Computed values

Task: estimate the DFT-r2SCAN result for tetragonal Rh₂CoLaB (P4/mmm, tetragonal).
Answer: ΔHf -0.49 eV atom⁻¹

Q: What does DFT-r2SCAN give for monoclinic Rh₃Dy₂Si₅ (C2/c, monoclinic)?
A: The ΔHf is -1.04 eV atom⁻¹.

Q: What does DFT-r2SCAN give for Li2Pt2Zn3Al (P-4m2)?
A: The ΔHf is -0.67 eV atom⁻¹.

Task: estimate the DFT-r2SCAN result for CsRb(BH4)2 (R-3m).
Answer: ΔHf -0.46 eV atom⁻¹

Q: What does r²SCAN+U give for Na2Ni5O10 (P-1)?
A: The ΔHf is -1.08 eV atom⁻¹.

Q: What does DFT-r2SCAN give for tetragonal In₅AuBa (P4/mmm, tetragonal)?
A: The ΔHf is -0.34 eV atom⁻¹.

Task: estimate the r²SCAN+rVV10 result for triclinic C₁₇H₁₈N₂O₂ (P1̄, triclinic).
Answer: ΔHf -0.16 eV atom⁻¹

Task: estimate the DFT-r2SCAN result for perovskite TiLaO₂N (Imma, orthorhombic).
Answer: ΔHf -2.94 eV atom⁻¹

Q: What does r²SCAN+rVV10 give for monoclinic LaTlOSe (C2/m, monoclinic)?
A: The ΔHf is -2.27 eV atom⁻¹.

Experimentally, Dy2O2S (P-3m1) has a formation enthalpy of -1762 kJ/mol (powder, average of compiled experimental values).
Task: estimate the DFT-r2SCAN result for Dy2O2S (P-3m1).
Answer: ΔHf -3.56 eV atom⁻¹

Task: estimate the r²SCAN+U result for orthorhombic MoGd₃O₇ (P2₁2₁2₁, orthorhombic).
Answer: ΔHf -3.31 eV atom⁻¹

Task: estimate the DFT-r2SCAN result for monoclinic CdRb₂P₂O₇ (P2₁/c, monoclinic).
Answer: ΔHf -2.32 eV atom⁻¹

Q: What does DFT-r2SCAN give for hexagonal GaIrSr (P6̄m2, hexagonal)?
A: The ΔHf is -0.55 eV atom⁻¹.

Task: estimate the r²SCAN+rVV10 result for monoclinic RbHC₄O₄Cl₆ (C2/c, monoclinic).
Answer: ΔHf -0.86 eV atom⁻¹

Task: estimate the DFT-r2SCAN result for Ni4Cu3Ga2 (P-3m1).
Answer: ΔHf -0.19 eV atom⁻¹

Q: What does r²SCAN+rVV10 give for tetragonal TlAgAt₂ (I4/mcm, tetragonal)?
A: The ΔHf is -0.37 eV atom⁻¹.

Experiment gives NpCs2O2Cl4 (C2/m) a formation enthalpy of -2056.1 kJ/mol (298.15 K).
Task: estimate the r²SCAN+rVV10 result for tetragonal NpCs₂O₂Cl₄ (I4/mmm, tetragonal).
Answer: ΔHf -2.48 eV atom⁻¹

Task: estimate the DFT-r2SCAN result for orthorhombic Zn₂AuCa (Cmcm, orthorhombic).
Answer: ΔHf -0.48 eV atom⁻¹

Q: What does DFT-r2SCAN give for monoclinic InAgKF₆ (C2, monoclinic)?
A: The ΔHf is -2.35 eV atom⁻¹.

Task: estimate the DFT-r2SCAN result for triclinic Mo₄Nd₂O₁₅ (P1̄, triclinic).
Answer: ΔHf -2.59 eV atom⁻¹

Task: estimate the r²SCAN+rVV10 result for SrYbPBr (R3m).
Answer: ΔHf -1.79 eV atom⁻¹

Task: estimate the DFT-r2SCAN result for NiPd3Ga2 (Ibam).
Answer: ΔHf -0.48 eV atom⁻¹

Q: What does DFT-r2SCAN give for YbRhB4 (Pbam)?
A: The ΔHf is -0.61 eV atom⁻¹.

Task: estimate the r²SCAN+rVV10 result for monoclinic Bi₅La₆Te (C2/m, monoclinic).
Answer: ΔHf -1.42 eV atom⁻¹